Measurements on GaP0.5As0.5 (alloy, F-43m) find a smallest direct gap of 2.04 eV (polycrystal, 1e+17 carriers per cm³, 300 K, electroreflectance). HSE06@PBE predicts that CuPt-ordered Ga2PAs (R3m) (+2.25% biaxial strain in the (0001) plane) has a theoretical minimum vertical band gap of 1.086 eV.
rev-vdW-DF2 predicts that Sr<sub>2</sub>TiSnO<sub>6</sub> (P4/m) (biaxial ε<sub>∥</sub> = -0.75%, (110) plane) has a m<sub>e</sub>* of 0.43 m_0.
GGA-PBEsol gives Sc2YAlN4 (P4/mmm) an incompressibility of 193 GPa.
LDA gives Hg<sub>3</sub>SiTe (Pmmm) a lowest zone-center optical phonon frequency (negative if imaginary) of 26.48 1/cm.
MACE-MPA-0 (machine-learned potential) predicts that NiGe<sub>2</sub> (Cmce) has a V/N of 15.4 A^3/atom.
WC gives MnP-type FeAs (Pnma) (under biaxial strain of +2.4% in the (010) plane, other dimensions fixed) (remark: doubtful) a DOS within ~0.2 eV of E<sub>F</sub> of 0.289 states/eV per atom.
In experiments on Mn (I-43m), the volume is 12.21 Å³/atom (298 K, diffraction). MEAM (force field) predicts that Mn (Im-3m) has a V/N of 12.5 A^3/atom.
When CdZn3O4 (alloy, P63mc) is measured, the band gap is 2.46 eV (film, near-band-edge luminescence). PBEsol+D3 predicts that CdZn3O4 (Cm) (+3.6% biaxial strain in the (001) plane, other dimensions held) has a theoretical minimum vertical band gap of 0.352 eV.
rev-vdW-DF2 predicts that GaYBN3 (Cmcm) has a D<sub>calc</sub> of 5.112 g cm⁻³, a nearest-neighbor distance averaged over all atoms of 1.746 Å, an a-axis length of 2.996 Å, a lattice parameter b of 18.20 Å, a c lattice constant of 5.037 Å and an average nearest-neighbor distance at the 3-coordinate Y site of 2.205 Å.
GGA-PBE predicts that KCuVN<sub>2</sub> (P-4m2) ([110] axis strained uniaxially by -1%) has a DOS within ~0.2 eV of E<sub>F</sub> of 0.344 states/eV per atom, a DOS spin polarization near E<sub>F</sub> of 54.02 % and a largest atomic spin magnetic moment of 0.885 μB.
PBE0@PBE predicts that LiAgGeO<sub>3</sub> (Pmm2) has a theoretical minimum vertical band gap of 3.266 eV.
LDA gives TiS (P63/mmc) a DOS within ~0.2 eV of E<sub>F</sub> of 0.584 states/eV per atom.
GGA-PBEsol gives ordered Mg<sub>0.5</sub>Zn<sub>0.5</sub>Se (P3m1) a m<sub>e</sub>* of 0.13 m_0.
GGA-PBEsol gives a two-dimensional crystal of ordered InSe<sub>0.75</sub>S<sub>0.25</sub> (both in-plane lattice constants changed by +0.8%) a m<sub>e</sub>* of 0.18 m_0.
LDA gives TiReSe<sub>3</sub>Te (P3m1) (at 6 GPa) a DOS within ~0.2 eV of E<sub>F</sub> of 0.775 states/eV per atom.
GGA-PBEsol gives AlNbO<sub>4</sub> (P2<sub>1</sub>) (remark: doubtful) a m<sub>e</sub>* of 2.52 m_0.
MACE-MPA-0 (machine-learned potential) predicts that PbPt<sub>2</sub>O<sub>3</sub> (Cmmm) has a V/N of 16.0 A^3/atom.
PBE+D3 predicts that Sn<sub>2</sub>GeC (P-4m2) (at 2 GPa) has a DOS within ~0.2 eV of E<sub>F</sub> of 0.178 states/eV per atom and an average v<sub>F</sub> of 3.795 10⁵ m/s.
WC gives Ruddlesden–Popper Na<sub>2</sub>La<sub>2</sub>Ti<sub>3</sub>O<sub>10</sub> (at 2 GPa) (remark: doubtful) a harmonic mean of the directional hole effective masses of 1.570 m_0.
GGA-PBEsol gives BaPbZrSnO<sub>6</sub> (Pmm2) an E<sub>form</sub> of -2.46 eV per atom.
LDA predicts that GaAl<sub>4</sub>P<sub>4</sub>As (R3m) (at 6 GPa) has a harmonic mean of the directional hole effective masses of 0.328 m_0.
SevenNet-0 (machine-learned potential) gives PbSrTi<sub>2</sub>O<sub>6</sub> (P4mm) a lowest zone-center optical phonon frequency (negative if imaginary) of -76.23 1/cm.
SevenNet-l3i5 (machine-learned potential) predicts that Sr<sub>2</sub>SnNbO<sub>6</sub> (P4/mmm) has an E<sub>form</sub> of -2.46 eV per atom.
Experimentally, SiO2 (C2221) has a = 5.034, b = 8.755, c = 8.212 Å (diffraction, on the paper's own axes) and a density of 2.26 g/cm³ (α-tridymite). GGA-PBE predicts that orthorhombic tridymite (SiO<sub>2</sub>) (C222<sub>1</sub>) has an a-axis length of 5.034 Å, a lattice parameter b of 8.899 Å, a c lattice constant of 8.383 Å, a D<sub>calc</sub> of 2.126 g cm⁻³, a nearest-neighbor distance averaged over all atoms of 1.621 Å and a minimum Si–neighbor distance d<sub>min</sub> of 1.616 Å.